We ran PBEsol+D3(BJ) on BaFBr in P-6m2 and found that its calculated smallest direct gap is 4.483 eV. When BaFBr (P4/nmm) is measured, the band gap is 8.3 eV (excitation spectrum threshold).

We ran DD-r²SCANH on Zn2GeO4 in I-42m (on the lattice of Zn2SiO4) and found that its calculated smallest direct gap is 5.592 eV. As measured, unstrained Zn2GeO4 (R-3) has a band gap of 4.9 eV (300 K).

We ran HSEsol on tetragonal SiS2 in I-42d and found that its calculated smallest direct gap is 4.220 eV.

We ran CAM-B3LYP on RbInO2 in R-3m and found that its calculated smallest direct gap is 6.792 eV.

We ran HSE12s on GaSb in R-3m and found that its calculated smallest direct gap is 0.798 eV. In the lab, GaSb (F-43m) shows a band gap of 0.67 eV.

When Ga4Sb3P in P-43m (-4.5% uniaxial strain along [111], other dimensions held) is calculated with HSE06 (remark: doubtful), the calculated smallest direct gap is 0.758 eV.

When Mg4N2BrI in R-3m is calculated with B3LYP+SOC, the calculated smallest direct gap is 1.202 eV.

When Mg4SeTe3 in R3m is calculated with optB88-vdW, the calculated smallest direct gap is 1.950 eV.

When Al2PSbO8 in Cmmm is calculated with M06-SX, the calculated smallest direct gap is 4.724 eV.

We ran HSE06 on Ga8NP7 in P-4m2 and found that its calculated smallest direct gap is 1.437 eV.

When GeSi7 in P-43m (+2.4% uniaxial strain along [111], other dimensions held) is calculated with mTASK, the calculated smallest direct gap is 1.018 eV.

When wurtzite InSb in P63mc (-0.75% uniaxial strain along [0001]) is calculated with PBE0, the calculated smallest direct gap is 1.018 eV, the E_strain is 1.014 meV/atom and the uniaxial stress σ (positive in tension) is -0.649 GPa. Experimentally, unstrained InSb (ZnS type, F-43m) has a band gap of 0.17 eV (298 K).

When SrGeSSe in P4/mmm is calculated with HSE06, the calculated smallest direct gap is 1.084 eV.

When GaAl3As3Sb in Pmm2 is calculated with HSE06, the calculated smallest direct gap is 1.579 eV.

We ran PBEsol on BeMgCd2Te4 in P-42m (+1.6% biaxial strain in the (001) plane) and found that its calculated smallest direct gap is 1.489 eV.

When CsNa2BN2 in I4/mmm is calculated with DD-r²SCANH, the calculated smallest direct gap is 4.833 eV.

When Ge4SnTe5 in R-3m is calculated with rev-vdW-DF2, the calculated smallest direct gap is 0.371 eV.

We ran LDA on RbNaLiSb in R3m (remark: doubtful: the gap is so narrow that the bands may be crossed or inverted) and found that its calculated smallest direct gap is 0.099 eV.

When MgCdSSe in Pmm2 (+0.8% biaxial strain in the (010) plane) is calculated with HSE06, the calculated smallest direct gap is 2.651 eV.

When Si2GeSn in Cm (-1% uniaxial strain along [010]) is calculated with HSE06, the calculated smallest direct gap is 0.689 eV, the E_strain is 0.965 meV/atom and the uniaxial stress σ (positive in tension) is -1.252 GPa.

When Na2TaBiO6 in R3 (-0.8% biaxial strain in the (0001) plane) is calculated with DD-r²SCANH, the calculated smallest direct gap is 3.716 eV.

We ran AM05 on Sc4InYN6 in C2/m and found that its calculated smallest direct gap is 1.402 eV.

When rock salt NaF in Fm-3m (-3% biaxial strain in the (111) plane) is calculated with r2SCAN, the calculated smallest direct gap is 7.529 eV. In the lab, unstrained NaF (Fm-3m) shows a band gap of 11.5 eV.

When MgZnSe2 in P-4m2 (+2.25% shear strain between [100] and [001]) is calculated with QSGW, the calculated smallest direct gap is 3.707 eV.

We ran SCAN on Ga5Al3Sb4As4 in Amm2 (+1.5% uniaxial strain along [100]) and found that its calculated smallest direct gap is 0.327 eV.

We ran PBEsol on BaY2O4 in Fd-3m (+2.25% biaxial strain in the (110) plane, other dimensions held) and found that its calculated smallest direct gap is 3.572 eV.

When RbAuS2 in Pmmm is calculated with PBE0, the calculated smallest direct gap is 2.731 eV.

We ran HSE06 on Zn2SnSiN4 in I-4 (+2% biaxial strain in the (001) plane, other dimensions held) and found that its calculated smallest direct gap is 2.687 eV.

When RbKS5 in Cm (at 1.5 GPa) is calculated with HSE06, the calculated smallest direct gap is 2.496 eV.

We ran r²SCAN50 on Ga4P3As in P-43m (on the lattice of Ga4P3Sb) and found that its calculated smallest direct gap is 3.972 eV.

We ran r²SCAN+D4 on BaMgC2O6 in R-3 and found that its calculated smallest direct gap is 4.973 eV.

We ran rev-vdW-DF2 on PbC2O4 in C2/c (on the lattice of SnC2O4) and found that its calculated smallest direct gap is 2.979 eV.